{"formula": "Mg2 O3 Zn1", "sg": "No. 11", "case": "neutral O vacancy defect (next to 3 Mg and 3 Zn), supercell of 24 atoms", "xc": "revTPSS", "computed max. energy gap near E_F [eV]": 2.252, "computed energy separation between the highest filled and lowest empty states [eV]": 2.252}
{"formula": "rutile GeO2", "xc": "revPBE+D3(BJ)", "computed max. energy gap near E_F [eV]": 1.364, "computed energy separation between the highest filled and lowest empty states [eV]": 1.364, "experiment": "band gap = 4.68 eV (rutile, 10 K, optical absorption)"}
{"formula": "GaAlAsP", "sg": "I212121", "xc": "DFT-r2SCAN", "computed max. energy gap near E_F [eV]": 1.694, "computed energy separation between the highest filled and lowest empty states [eV]": 1.694}
{"formula": "Ga2Al3As4Sb", "sg": "Cm", "xc": "RPBE", "computed max. energy gap near E_F [eV]": 0.450, "computed energy separation between the highest filled and lowest empty states [eV]": 0.450}
{"formula": "Al1 Ga1 O3", "sg": "No. 8", "case": "N atom occupying an O lattice site (next to 3 Ga), N doping level: 8.33%", "xc": "DFT (LDA)", "computed max. energy gap near E_F [eV]": 2.074, "computed energy separation between the highest filled and lowest empty states [eV]": 0.622, "experiment": "Al1 Ga1 O3 (alloy, R-3c): band gap = 6.45 eV (film, XPS energy-loss onset)"}
{"formula": "Cd2ZnS2Se", "sg": "Imm2", "xc": "LAK", "computed max. energy gap near E_F [eV]": 1.645, "computed energy separation between the highest filled and lowest empty states [eV]": 1.645}
{"formula": "Ge3Si11", "sg": "Cm", "case": "P substituting for Si (site 2 of 11), 1 in 22", "xc": "DFT-PBEsol", "computed max. energy gap near E_F [eV]": 0.246}
{"formula": "Cd3 Mg3 Se1 Te5", "sg": "No. 156", "case": "In atom occupying a Cd lattice site (site 2 of 3), In doping level: 11.1%", "xc": "HSEsol", "computed max. energy gap near E_F [eV]": 1.190, "computed energy separation between the highest filled and lowest empty states [eV]": 0.000}
{"formula": "As2Te3", "case": "neutral Te vacancy (site 2 of 2) in a sheet, 30-atom cell", "xc": "DFT (LDA)", "computed max. energy gap near E_F [eV]": 1.046, "computed energy separation between the highest filled and lowest empty states [eV]": 1.046}
{"formula": "Mn1 S2 Zn1", "sg": "No. 8", "xc": "AM05", "computed max. energy gap near E_F [eV]": 1.218, "computed energy separation between the highest filled and lowest empty states [eV]": 1.218}
{"formula": "Ga3AlO6", "sg": "Cm", "case": "S substituting for O (site 2 of 6), 1 in 18", "xc": "HSE06@PBE", "computed max. energy gap near E_F [eV]": 2.802, "computed energy separation between the highest filled and lowest empty states [eV]": 2.802, "experiment": "Al0.5Ga1.5O3 (alloy, monoclinic beta, C2/m): band gap = 5.15 eV (film, XPS energy loss onset)"}
{"formula": "Al4 Cd1 O8 Zn1", "sg": "No. 8", "case": "neutral Al vacancy defect (site 2 of 4), supercell of 28 atoms", "xc": "DFT (LDA)", "computed max. energy gap near E_F [eV]": 2.036, "computed energy separation between the highest filled and lowest empty states [eV]": 0.000}
{"formula": "Bi1 Sb3 Te6", "case": "neutral Te vacancy defect (site 5 of 6) in a sheet, supercell of 20 atoms", "xc": "LAK", "computed max. energy gap near E_F [eV]": 0.511, "computed energy separation between the highest filled and lowest empty states [eV]": 0.511}
{"formula": "Ba2 O9 Sr1 Ti3", "sg": "No. 25", "case": "neutral Ba vacancy defect, supercell of 30 atoms", "xc": "PBE0", "remark": "doubtful: the moment doesn't fit the electron count, so bands are partly filled on this k-mesh", "computed max. energy gap near E_F [eV]": 2.923, "computed energy separation between the highest filled and lowest empty states [eV]": 0.000, "total magnetic moment per cell [Bohr magnetons]": 1, "maximum atom-resolved spin moment [Bohr magnetons]": 0.202}
{"formula": "Cd9 Se8 Te1", "sg": "No. 160", "case": "two solute atoms far from each other", "xc": "DFT-PBE", "computed max. energy gap near E_F [eV]": 0.501, "computed energy separation between the highest filled and lowest empty states [eV]": 0.501}
{"formula": "Ba3 O7 Sn1 Zr1", "sg": "No. 107", "case": "neutral Ba vacancy defect (site 1 of 3), supercell of 24 atoms", "xc": "DFT-PBEsol", "computed max. energy gap near E_F [eV]": 2.548, "computed energy separation between the highest filled and lowest empty states [eV]": 0.000}
{"formula": "O3 Pb1 V1", "sg": "No. 99", "case": "H atom occupying an O lattice site (1-fold site), 1 out of 18", "xc": "DFT-PBEsol", "computed max. energy gap near E_F [eV]": 1.295, "computed energy separation between the highest filled and lowest empty states [eV]": 0.000}
{"formula": "YAlO3 perovskite", "case": "neutral Al on the Y site, supercell of 40 atoms", "xc": "DFT-PBE", "computed max. energy gap near E_F [eV]": 4.909, "computed energy separation between the highest filled and lowest empty states [eV]": 4.909}
{"formula": "Ge3 O8 Si1", "sg": "No. 47", "case": "Bi atom occupying a Ge lattice site (site 1 of 3), 1 out of 9", "xc": "DFT-HSE06", "computed max. energy gap near E_F [eV]": 1.844, "computed energy separation between the highest filled and lowest empty states [eV]": 0.000}
{"formula": "Mg3ZnO4", "sg": "Pm-3m", "xc": "DFT-HSE06", "computed max. energy gap near E_F [eV]": 3.934, "computed energy separation between the highest filled and lowest empty states [eV]": 3.934}
{"formula": "Al4 Ga1 P5", "sg": "No. 8", "case": "neutral interstitial Cu, supercell of 30 atoms", "xc": "HSEsol", "computed max. energy gap near E_F [eV]": 1.849, "computed energy separation between the highest filled and lowest empty states [eV]": 0.000}
{"formula": "Cd2 S3 Se1 Zn2", "sg": "No. 8", "case": "Ga atom occupying a Cd lattice site (next to 4 S), 1 out of 8", "xc": "DFT (LDA)", "computed max. energy gap near E_F [eV]": 0.905, "computed energy separation between the highest filled and lowest empty states [eV]": 0.000}
{"formula": "Mg1 O2 Zn1", "sg": "No. 156", "xc": "HSE03", "computed max. energy gap near E_F [eV]": 3.262, "computed energy separation between the highest filled and lowest empty states [eV]": 3.262, "experiment": "Mg0.5Zn0.5O (alloy): band gap = 4.5 eV (film, metastable solid solution)"}
{"formula": "Cd1 Ge1 O6 Sn1 Zn1", "sg": "No. 146", "case": "neutral interstitial Sn, supercell of 40 atoms", "xc": "DFT (LDA)", "computed max. energy gap near E_F [eV]": 1.096, "computed energy separation between the highest filled and lowest empty states [eV]": 1.096}